{"formula": "ScN", "sg": "P63mc", "case": "on the lattice of InN", "xc": "HSE06 hybrid DFT", "computed Eg [eV]": 4.08, "observed": "unstrained ScN (rock salt, Fm-3m): band gap 1.2 eV (ARPES)"}
{"formula": "Sn₃Si₂GeSe₁₂", "sg": "#1", "xc": "HSE06@PBE", "computed Eg [eV]": 1.75}
{"formula": "GaYN₂", "sg": "#8", "xc": "PBE0@PBE", "computed Eg [eV]": 3.28}
{"formula": "PbO", "case": "sheet, biaxial strain ε∥ = +1%", "xc": "HSE06@PBE", "computed Eg [eV]": 3.46}